First-principles data

Formula  Space group  System  experiment  Method  Remark  Result
ThTeF2  Pmmn, orthorhombic  -0.8% [001] uniaxial strain  -  WC  -  calculated E_g 1.2 eV
ZrNb3Al2C2  P3m1, trigonal  -  -  HISS  -  calculated E_g 0.0 eV
ordered Sc0.25Ga0.25Al0.5N  Pmm2, orthorhombic  (001) plane strained biaxially by +1.5%  -  PBEsol on HSE06 bands + SOC  -  electron mobility averaged over all directions at room temperature 381.0 cm²/Vs; average electron mobility in the strained plane at room temperature 381.0 cm²/Vs; electron mobility perpendicular to the strained plane at room temperature 381.2 cm²/Vs; hole mobility at room temperature averaged over x, y and z 14.12 cm²/Vs; hole mobility at room temperature averaged over directions in the strained plane 16.83 cm²/Vs; μ_h (300 K, perpendicular to the strained plane) 8.694 cm²/Vs
Y3Sc2Al2N7  I4/mmm, tetragonal  -  -  PBEsol  without LO-TO splitting  highest Γ-point phonon frequency 786 cm^-1
CdGeAsP  I212121, orthorhombic  -  -  SCAN  -  atomic volume 24 Å3/atom
WNi4  I4/m, tetragonal  -  volume = 11.67 Å³/atom (diffraction)  r2SCAN+rVV10  -  atomic volume 11 Å3/atom
SrMoF6  P312  -  -  HISS  -  magnetization M 0.2 μB per atom
HfInTe2  R-3m, rhombohedral  with the lattice vectors of HfInSe2  -  r2SCAN  -  mean nearest-neighbour distance 2.820 Å; mean Te-site bond distance (CN = 3) 2.789 Å
AuI  P-3m1, trigonal  -  -  vdW-DF3-opt1  doubtful: the gap is so narrow that the bands may be crossed or inverted  calculated minimum direct energy gap 0.280 eV
SrAl2Si2O8  P-3, trigonal  -  -  r2SCAN0  -  calculated minimum direct energy gap 7.919 eV
ordered Mg1.5Zn0.5CuSi  P3m1, trigonal  with the lattice vectors of Mg3Ir2ZnSi2  -  HSE06  -  mean density of states in a window of roughly ±0.2 eV centred on E_F 0.274 states/eV per atom
Ag3Cu  Pmm2  -  -  HSE06  -  calculated E_g 0.0 eV
KLiHgTe2  I-4m2, tetragonal  -  -  r2SCAN  -  atomic volume 31 Å3/atom
TiPd3Si8  Pm-3m, cubic  with the lattice vectors of NiPd3Si8  -  r2SCAN  -  softest optical mode frequency at q = 0 (negative if unstable) -131.6 cm^-1
Sc3S2  R-3m  +2.4% uniaxial strain along [0001]  -  PBEsol  -  c-axis resistivity–mean free path product 15.29 10⁻¹⁶ Ω m²; strain energy per atom 3.881 meV atom⁻¹; uniaxial stress σ (positive in tension) 2.772 GPa
Ta3Au  Cmmm, orthorhombic  -  -  r2SCAN  -  mean density of states in a window of roughly ±0.2 eV centred on E_F 0.802 states/eV per atom; average band velocity magnitude at E_F 4.079 10⁵ m/s; G_H 58.28 GPa; E_Hill 159.6 GPa; Poisson's ratio (Hill) 0.369; longitudinal sound speed in the polycrystalline material 4.034 km/s
Cs2ScAlTe4  C2, monoclinic  (001) plane strained biaxially by +2%  -  r2SCAN  -  softest optical mode frequency at q = 0 (negative if unstable) 20.11 cm^-1; mean clamped-ion dielectric constant 4.171; directionally averaged long-wavelength refractive index 2.042
TaNbCu3Al3  P4mm  -1.5% biaxial strain in the (001) plane  -  HSEsol  -  mean density of states in a window of roughly ±0.2 eV centred on E_F 0.324 states/eV per atom; strain energy per atom 5.210 meV atom⁻¹; avg. in-plane stress (+ = tension) -3.951 GPa
BeHg3S4  I-42m  +1% biaxial strain in the (001) plane  -  PET-OMAD-S (machine-learned potential)  -  atomic volume 22 Å3/atom
Ti2RuZn  P4/mmm  -  -  PBEsol+DMFT  -  largest screened d-shell local moment in the paramagnetic phase 0.099 μ_B; maximum equal-time d-shell moment 1.645 μ_B; m*/m_band 1.168
TaMo2SiC4  P3m1  -  -  PBEsol  -  electrical resistivity at 300 K 44 μΩ cm
ordered W0.25Mo0.75Ru  P-6m2, hexagonal  -  -  HSE06  -  softest optical mode frequency at q = 0 (negative if unstable) 54.87 cm^-1
Ba2N  P4/nmm, tetragonal  -  -  optPBE-vdW  without LO-TO splitting  highest Γ-point phonon frequency 473 cm^-1
BaPdTe  I41md, tetragonal  -  -  HSE06  -  atomic volume 29 Å3/atom
BaSnSSe  Pmm2, orthorhombic  -  -  SCAN  -  atomic volume 32 Å3/atom
Zn3Y  Pm-3m  -  -  PBEsol  -  softest optical mode frequency at q = 0 (negative if unstable) 57.58 cm^-1
ZnBi2TiO6  R3, rhombohedral  -  -  r2SCAN  -  E_f -2.0 eV/atom
ZnPb5Se6  C2/m, monoclinic  -  -  PBEsol  without LO-TO splitting  highest Γ-point phonon frequency 156 cm^-1
MgBi2O6  P42/mnm, tetragonal  +2% [001] uniaxial strain  -  N12  without LO-TO splitting  highest Γ-point phonon frequency 629 cm^-1
ordered GaSe0.75S0.25  Cm, monoclinic  -  -  BEEF-vdW  -  E_f -0.6 eV/atom
Ba2NF  R-3m, rhombohedral  at a pressure of 4 GPa  -  r2SCAN  doubtful  static dielectric constant ε_0 75
CdSiN2  I-42d, tetragonal  at a pressure of 20 GPa  -  r2SCAN  -  atomic volume 11 Å3/atom